Calculated properties

- Ca2MgTl4Al2 [P1]: BEEF-vdW calculated band gap 0.00 eV
- SrLi2Se2 [C2/c]: PET-OMat-S (machine-learned potential) shear modulus (VRH average) 13.33 GPa, Hill Young's modulus EH 35.13 GPa, Voigt-Reuss-Hill Poisson ratio ν_VRH 0.318, longitudinal sound velocity vl (polycrystalline) 3.813 km s⁻¹, transverse elastic wave velocity in the polycrystal 1.970 km s⁻¹, elastic-constant Debye temperature TD 224.3 K
- Na2O [Fd-3m], -2% biaxial strain in the (111) plane: LDA energy relative to the unstrained structure 2.059 meV/atom, average in-plane stress (tensile positive) -0.414 GPa
- MgCr3VSe8 [R3m]: r2SCAN volumetric mass density 5.048 g cm⁻³, mean distance to the closest neighbouring atom 2.464 Å, lattice parameter a 7.459 Å, unit-cell parameter c 17.67 Å, Se-site bond distance averaged over the first neighbor shell 2.532 Å
- Na2ScBiSe2S2 [P2/m], +1.5% equibiaxial strain in (001): HSE06 calculated lowest direct band-gap energy E_dir 2.662 eV, median photon energy of the optical transitions 5.197 eV, energy relative to the unstrained structure 3.287 meV/atom, average in-plane stress (tensile positive) 1.595 GPa
- C8H20Cu2I2N4S4 [P-1]: rVV10 cell volume per atom 12.2 Å3/atom [experiment: volume 12.75 Å³/atom (296 K, diffraction)]
- Ruddlesden–Popper K2SrTa2O7, -2% uniaxial deformation along [110]: r2SCAN directionally averaged hole effective mass (harmonic mean) 1.979 m_0, energy relative to the unstrained structure 4.014 meV/atom, uniaxial stress (+ tensile, − compressive) -4.476 GPa
- H3Se2 [P1], at a pressure of 2 GPa: B3LYP calculated band gap 3.57 eV